- columbium: MEAM (force field) volume per atom 18.0 Å3/atom [observed: volume = 18.07 Å³/atom (diffraction)]
- A15 Ti₃Pd: PBEsol formation energy per atom -0.38 eV per atom
- MgSc₃Co₂ (P4/mmm, #123): PBEsol bulk elastic modulus 75 GPa
- Mg₅ZnO₆ (P4̄m2, #115), at 6 GPa: PBEsol volume per atom 13.8 Å3/atom
- Pb₂SnSe₃ (Pmmn, #59): PBEsol density 7.728 g/cm³, average nearest-neighbor distance ⟨dNN⟩ 2.993 Å, unit-cell edge length a 4.263 Å, unit-cell parameter b 12.81 Å, c 6.059 Å, average distance from the Se site to its 6 nearest neighbors 3.022 Å
- InAl₃N₃P (Pm, #6): HSE06 calculated band gap Eg 0.75 eV
- silicon ditelluride (I4̄2d, #122): PBEsol shear modulus (VRH average) 9.71 GPa, VRH Young's modulus 24.51 GPa, stiffness matrix element C11 35.47 GPa, stiffness matrix element C12 -2.46 GPa, stiffness matrix element C13 18.62 GPa
- Ni₆SiSb (P4/mmm, #123): PBEsol+DMFT max. long-lived d moment (PM state) 0.081 μB, largest instantaneous d-shell magnetic moment 1.015 μB, quasi-particle mass in units of the bare band mass 1.393